Zr$_{3}$Ti$_{5}$N$_{4}$ (space group Imm2) by PET-OMat-S (machine-learned potential) -> bulk modulus 183 GPa
TiAu$_{4}$Ag (space group C2/m) by r2SCAN meta-GGA -> mean atomic volume 17.2 Å3/atom
Ta$_{2}$PtAl$_{3}$ (space group R$\bar{3}$m) by HSE06 hybrid DFT -> lowest optical-branch frequency at the BZ center (negative for an imaginary mode) 91.99 cm^-1
Ba$_{2}$Au$_{3}$ (space group R$\bar{3}$m) by r²SCAN+SOC -> mean atomic volume 31.8 Å3/atom
CdSnZn$_{2}$Te$_{4}$ (space group I$\bar{4}$), -0.75% uniaxial deformation along [001] by HSE06 hybrid DFT -> theoretical energy gap 0.90 eV
Cd2HgMgS4 (space group R3m) by GGA-PBEsol -> theoretical minimum direct energy gap 0.711 eV
cinnabar (HgS) (space group P3$_{2}$21), +3% (0001) biaxial strain, out-of-plane dimension fixed by PET-OMAD-S+D3(BJ) (machine-learned potential) -> energy difference ΔE with respect to the unstrained lattice 8.125 meV atom⁻¹, half-trace of the in-plane stress tensor (compression negative) 1.812 GPa
AlSb (space group F-43m), -3% uniaxial strain along [111] by DFT-LDA -> energy difference ΔE with respect to the unstrained lattice 7.696 meV atom⁻¹, uniaxial stress (tension positive) -2.856 GPa
YTiAl (space group P4/nmm), using the YHfAl cell parameters by GGA-PBEsol -> DOS within ~0.2 eV of E$_{F}$ 1.428 states/eV per atom, free-carrier plasma energy averaged over all directions 2.454 eV, in-plane Drude plasma frequency 2.571 eV, c-axis Drude plasma frequency 2.203 eV, orientation-averaged ρλ product 17.71 10⁻¹⁶ Ω m², ab-plane ρ × λ 17.12 10⁻¹⁶ Ω m²
YRu$_{2}$AsSi (space group I4mm) by GGA-PBEsol (remark: without LO-TO splitting) -> highest optical phonon frequency at Γ 398 cm^-1
Zn$_{6}$HfO$_{8}$ (space group Fm$\bar{3}$m) by MACE-MPA-0 (machine-learned potential) -> lowest optical-branch frequency at the BZ center (negative for an imaginary mode) 57.45 cm^-1
Rb2ZrI6 (space group Fm-3m) by GGA-PBEsol (remark: without LO-TO splitting) -> highest optical phonon frequency at Γ 181 cm^-1
LiCaAs (space group P63/mmc) by PET-OMat-S (machine-learned potential) -> E$_{form}$ -1.03 eV/atom
Mg$_{2}$SnGeP$_{4}$ (space group I$\bar{4}$) by GGA-PBEsol (remark: doubtful) -> electron band mass 0.21 mₑ
SnPtS2Se2 (space group Imm2) by HSE06 hybrid DFT -> theoretical minimum direct energy gap 1.397 eV, direction-averaged hole mass m$_{h}$ (harmonic mean) 0.586 mₑ
MgN6 (space group Fddd) by r²SCAN-L (remark: doubtful: it relaxed to a cell whose proportions differ from the given one's by over 8%) -> mean atomic volume 15.9 Å3/atom
SiP (space group R3m), at 4 GPa by HSE06+D3(BJ) (remark: doubtful: the gap is so narrow that the bands may be crossed or inverted) -> theoretical energy gap 0.11 eV [measured: SiP (Cmc21) at ambient pressure: band gap 1.71 eV]
Mg$_{2}$Al$_{2}$Se$_{5}$ (space group P$\bar{3}$m1) by DFT-LDA -> mean atomic volume 22.7 Å3/atom
Ba$_{3}$In$_{4}$O$_{9}$ (space group R32) by PBEsol+D3 -> mean atomic volume 15.4 Å3/atom
Cs$_{2}$SI$_{4}$Br$_{2}$ (space group I4/mmm) by PET-MAD-S 1.6 (machine-learned potential) -> bulk modulus 11 GPa
Ti$_{2}$IrB$_{2}$ (space group P4/mbm) by SevenNet-0 (machine-learned potential) (remark: doubtful: it relaxed to a cell whose proportions differ from the given one's by over 8%) -> isotropic shear modulus μ (Hill approximation) 88.55 GPa, Hill Young's modulus E$_{H}$ 238.5 GPa, elastic stiffness coefficient c$_{11}$ 381.6 GPa, elastic stiffness coefficient c$_{12}$ 233.3 GPa, elastic stiffness coefficient c$_{13}$ 222.8 GPa, elastic stiffness coefficient c$_{33}$ 269.7 GPa
MgAl$_{2}$O$_{4}$ spinel, -3% (110) biaxial strain, out-of-plane dimension fixed by r2SCAN meta-GGA -> energy difference ΔE with respect to the unstrained lattice 28.67 meV atom⁻¹, half-trace of the in-plane stress tensor (compression negative) -16.74 GPa
Y$_{4}$ZrCu (space group P4/mmm) by rev-vdW-DF2 (remark: doubtful: it includes the strain energy of another functional's geometry) -> E$_{form}$ -0.04 eV/atom
MgZnGa$_{4}$O$_{8}$ (space group R3m) by r²SCAN+D3(BJ)-ATM (remark: doubtful) -> direction-averaged hole mass m$_{h}$ (harmonic mean) 2.151 mₑ